## MgZnGa in P63/mmc, No. 194
DFT-HSE06 results
incompressibility: 56 GPa

## SrCO3 in R3m, No. 160, biaxially strained by -1.5% in the (11-20) plane
DFT-PBEsol results
calculated minimum direct energy gap: 4.644 eV

## FrNa2AsS4 in I-42m, +0.75% biaxial strain in the (100) plane
SCAN results
E_strained − E_unstrained: 0.357 meV per atom
mean in-plane stress σ∥ (positive = tensile): 0.288 GPa

## V2Si in I4/mcm
DFT-HSE06 results
formation energy per atom: -0.5 eV per atom

## Ca2ZnO3 in Immm, No. 71
DFT (LDA) results
remark: doubtful: it includes the strain energy of another functional's geometry
formation energy per atom: -2.9 eV per atom

## SbAlSe3 in R3m, No. 160
DFT (LDA) results
remark: without LO-TO splitting
highest-frequency Γ mode without LO–TO splitting: 328 cm^-1

## hcp Ru, -1% [1-100] uniaxial strain
DFT-r2SCAN results
lattice constant a: 2.683 Å
length of lattice vector c: 4.278 Å
ρ: 12.51 g/cm^3
mean distance to the closest neighbouring atom: 2.641 Å
shortest center-to-vertex distance in the Ru coordination polyhedron: 2.641 Å
longest Ru–neighbour distance in the first coordination sphere: 2.708 Å
lab value: unstrained Ru (hcp, P63/mmc): a = 2.71 Å, density 12.4 g/cm³ (298 K)

## TiSn3C4 in P3m1
PET-MAD-S 1.6 (machine-learned potential) results
C44: 60.02 GPa
VRH Poisson's ratio: 0.281
polycrystalline longitudinal elastic wave velocity vl: 6.327 km s⁻¹
polycrystalline transverse sound velocity: 3.492 km s⁻¹
θD^el: 466.2 K

## IrRhPt10 in I4/mmm, No. 139, biaxially strained by +3% in the (001) plane
PET-OMAD-S (machine-learned potential) results
remark: without LO-TO splitting
highest-frequency Γ mode without LO–TO splitting: 208 cm^-1

## Co2GeS4 in I-42m, No. 121
DFT-r2SCAN results
electron band mass: 1.42 m_0

## CaMg2Sb2 in C2/m
DFT-PBEsol results
harmonic average of the effective mass of holes over crystal directions: 0.205 m_0
VRH shear modulus G: 27.46 GPa
polycrystalline Young's modulus (Hill): 67.84 GPa
VRH Poisson's ratio: 0.235
polycrystalline longitudinal elastic wave velocity vl: 4.476 km s⁻¹
polycrystalline transverse sound velocity: 2.633 km s⁻¹
lab value: CaMg2Sb2 (P-3m1): longitudinal speed of sound 4.33 km/s (polycrystal), transverse speed of sound 2.716 km/s (polycrystal)

## In2Al3AsBi4 in R3m, No. 160
DFT-PBEsol results
minimum optical phonon frequency ω_min at the Γ point (imaginary modes negative): 19.77 cm^-1

## bcc Ta, biaxially strained by -1.5% in the (111) plane
DFT-HSE06 results
electronic density of states near the Fermi level (within about 0.2 eV): 1.079 states/eV per atom
average band velocity magnitude at EF: 7.055 10⁵ m/s
E_strained − E_unstrained: 7.737 meV per atom
mean in-plane stress σ∥ (positive = tensile): -4.938 GPa

## MgLu2SnO6 in R-3, No. 148
DFT-PBEsol results
cell volume per atom: 12 Å^3/atom

## AgPtAs in F-43m, No. 216
PET-OMat-S (machine-learned potential) results
remark: without LO-TO splitting
highest-frequency Γ mode without LO–TO splitting: 157 cm^-1

## YCuZnAl in R3m, No. 160
MS2 results
cell volume per atom: 18 Å^3/atom